Crystal & Space group & Case & experiment & Method & Remark & Result \\
\hline
Au2PdZn2 & R-3m & at a pressure of 6 GPa & - & HSE06 & - & calculated bandgap energy 0.00 eV \\
C4CuGaP4 & P-43m & - & - & LDA & - & total (electronic + ionic) dielectric constant 4.4 \\
ordered PbGe0.25Sn0.75 & Amm2 & -0.8% biaxial strain parallel to (010) & - & r2SCAN & - & lattice parameter a 4.664 angstrom; b-axis length 9.380 angstrom; unit cell dimension c 13.35 angstrom; theoretical density 7.150 g/cm^3; mean NN distance 2.813 angstrom; smallest first-neighbour distance of lead 2.803 angstrom \\
As2Ga7P5 & R3m & - & - & PET-OMat-S (machine-learned potential) & - & volume per atom 21.7 Å^3/atom \\
AlNaS2 & P-3m1 & - & - & r2SCAN & - & me* 0.49 m_e \\
AlBiGaP & Pmm2 & - & - & PBEsol & - & lowest zone-center optical phonon frequency (negative if imaginary) 54.26 cm-1; mean phonon thermal conductivity κph at a temperature of 300 K 11.39 W/m·K; κl,avg (300 K, no isotope scattering) 11.45 W/m·K \\
As3BiGa4 & Amm2 & - & - & PBE0 & - & volume per atom 25.0 Å^3/atom \\
Ge2Si3Sn & Imm2 & - & - & r2SCAN & - & me* 0.27 m_e \\
AlGaN5Sc3 & R3m & - & - & PET-OMat-S (machine-learned potential) & without LO-TO splitting & top zone-centre optical mode 681 cm-1 \\
Si6TaTiZr & P2 & - & - & HSE06 & - & calculated bandgap energy 0.00 eV \\
AlCo6Cu3W2 & I4mm & - & - & PBEsol & - & volume per atom 11.6 Å^3/atom \\
Cd2SSe3Zn2 & P3m1 & - & - & LDA & - & C13 45.23 GPa; C33 121.4 GPa; C44 17.51 GPa; Hill-averaged Poisson ratio 0.351; polycrystalline longitudinal sound velocity 4.137 km s⁻¹; transverse sound velocity vt of the polycrystalline aggregate 1.982 km s⁻¹ \\
IrRhPt10 & I4/mmm & - & - & r2SCAN & - & density of states within about 0.4 eV of the Fermi energy 1.426 states/eV per atom; ω_max(Γ) of the simulation cell 203.3 cm-1; excess enthalpy over a mechanical mixture of P4/mmm RhPt5 and P4/mmm IrPt5 -2.870 meV/atom \\
L12 CrPd3 & - & +4.5% [110]/[001] shear strain & - & r²SCAN+rVV10 & not the ground state & net magnetic moment μ 0.79 μ_B/atom \\
lithium fluorosulfonate & C2/m & - & a = 8.54, b = 7.62, c = 4.98 Å (crystal structure determination, on the paper's own axes) & r²SCAN+D3(BJ) & - & lattice parameter a 8.444 angstrom; b-axis length 7.474 angstrom; unit cell dimension c 4.683 angstrom; theoretical density 2.384 g/cm^3; mean NN distance 1.538 angstrom; conventional-cell β 92.30 ° \\
Br3FK2V & Immm & - & - & MS1 & not the ground state & net magnetic moment μ 0.43 μ_B/atom \\
MnPtTe4 & P2/m & - & - & r²SCAN+rVV10 & not the ground state & lowest zone-center optical phonon frequency (negative if imaginary) 69.30 cm-1 \\
Ni5Ta & P-62m & - & - & MACE-MPA-0 (machine-learned potential) & - & volume per atom 11.9 Å^3/atom \\
BaZrO3 & R-3c & - & BaZrO3 (cubic perovskite, Pm-3m): smallest direct gap 4.86 eV (UV-visible transmittance) & Hartree-Fock & - & calculated min. direct gap 13.44 eV \\
lithium tetraselenophosphate & I-42m & - & - & PBEsol & - & elastic-constant Debye temperature TD 182.6 K \\
HfPSiZr & R3m & - & - & PBEsol & without LO-TO splitting & top zone-centre optical mode 373 cm-1 \\
Cl4Na2Pb & Cmmm & - & - & PET-OMAD-S (machine-learned potential) & without LO-TO splitting & top zone-centre optical mode 191 cm-1 \\
gallium & P-1 & - & Ga (Cmcm): volume 18.63 Å³/atom (220 K, diffraction) & HSE06 & - & volume per atom 18.5 Å^3/atom \\
HfTa2 & P-6m2 & - & - & r2SCAN & - & density of states within about 0.2 eV of the Fermi energy 1.071 states/eV per atom; Fermi-surface average of vF 3.766 10⁵ m/s; direction-averaged Drude plasma frequency 5.170 eV; bare in-plane plasma frequency ωp,ab 5.372 eV; Drude plasma energy ħω_p along the c axis 4.739 eV; mean ρ0 × λ over crystal directions 8.496 10⁻¹⁶ Ω m² \\